Computed values

Formula	Symmetry	System	lab value	Functional	Remark	Result
K<sub>2</sub>CuP	Cmcm, no. 63	-	-	DFT-HSE06	-	cell parameter a 9.885 Å; unit-cell parameter b 7.423 Å; cell parameter along the c axis 5.804 Å
ScSH	P-6m2, no. 187	(11-20) surface, film thickness 6.9 Å	-	DFT-HSE06	-	computed band gap E<sub>g</sub> 2.41 eV
BaAgTeF	P4/nmm, no. 129	Cd incorporated on the Ag sublattice (Cd<sub>Ag</sub>), 12.5% Cd doping	-	DFT-HSE06	doubtful: a missing or small moment may come from starting with too little spin, or none	computed max. energy gap near E<sub>F</sub> 1.869 eV
Ta<sub>2</sub>TiCr<sub>3</sub>P<sub>3</sub>	Amm2, no. 38	-	-	DFT-r2SCAN	-	mean interatomic distance between titanium and its 11 nearest neighbouring atoms 2.665 Å
Mg<sub>3</sub>ZnCd<sub>2</sub>S<sub>3</sub>Se<sub>3</sub>	Cm, no. 8	-	-	DFT-HSE06	-	formation energy from the elements -1.14 eV/atom
MnSnIn<sub>4</sub>S<sub>8</sub>	R3m, no. 160	neutral S vacancy (V<sub>S</sub>) (next to 3 In and 1 Sn), 28-atom supercell	-	DFT-PBEsol	not the ground state	mean density of states in a window of roughly ±0.4 eV centred on E<sub>F</sub> 0.276 states/eV per atom; DOS spin polarization near E<sub>F</sub> -26.48 %; total spin moment per cell 4.742 μB; largest local spin magnetic moment μ<sub>spin</sub> 3.577 μB
BaPtSi<sub>3</sub>	I4mm, no. 107	(100) surface, film thickness 4.4 Å	-	DFT-PBEsol	-	E<sub>surf</sub> 0.99 J m⁻²
1T-SnS<sub>2</sub>	-	Ca incorporated on the Sn sublattice (Ca<sub>Sn</sub>), 1 in every 9 substituted	undoped SnS2 (P-3m1): band gap 2.34 eV (indirect absorption edge at 5-300 K)	rVV10	-	computed max. energy gap near E<sub>F</sub> 0.494 eV; computed occupied-unoccupied gap 0.000 eV
Nb<sub>2</sub>GaN	P6<sub>3</sub>/mmc, no. 194	-	-	optPBE-vdW	doubtful: it includes the strain energy of another functional's geometry	formation energy from the elements -0.73 eV/atom
WNi<sub>3</sub>Zn<sub>2</sub>	P4/mmm, no. 123	(110) surface, film thickness 7.5 Å	-	HSE12s	-	workfunction 4.47 eV
TaSe<sub>2</sub>	C2/m, no. 12	-	TaSe2 (phase not stated): band gap 0 eV (a metal, no gap)	HSE06+D3(BJ)	-	computed band gap E<sub>g</sub> 0.00 eV
LaNiGe2	Pnma	(001) surface, 10.5 Å film	-	DFT-HSE06	-	workfunction 3.81 eV
Fe5Sb3As	Imm2	-	-	DFT-r2SCAN	-	net magnetic moment μ 1.32 μ_B/atom
Zr<sub>2</sub>MoSi<sub>6</sub>	C222, no. 21	(001) surface, film thickness 13.4 Å	-	DFT-HSE06	-	computed band gap E<sub>g</sub> 0.00 eV
AlInB2Sb3As	Cm	-	-	DFT (LDA)	-	computed band gap E<sub>g</sub> 0.00 eV
Ti2Mn4Al3	P-3m1	neutral Ti vacancy, 36-atom cell	-	DFT-PBEsol	-	average outward breathing displacement of the defect's nearest neighbours -0.032 Å; maximum host-atom displacement 0.144 Å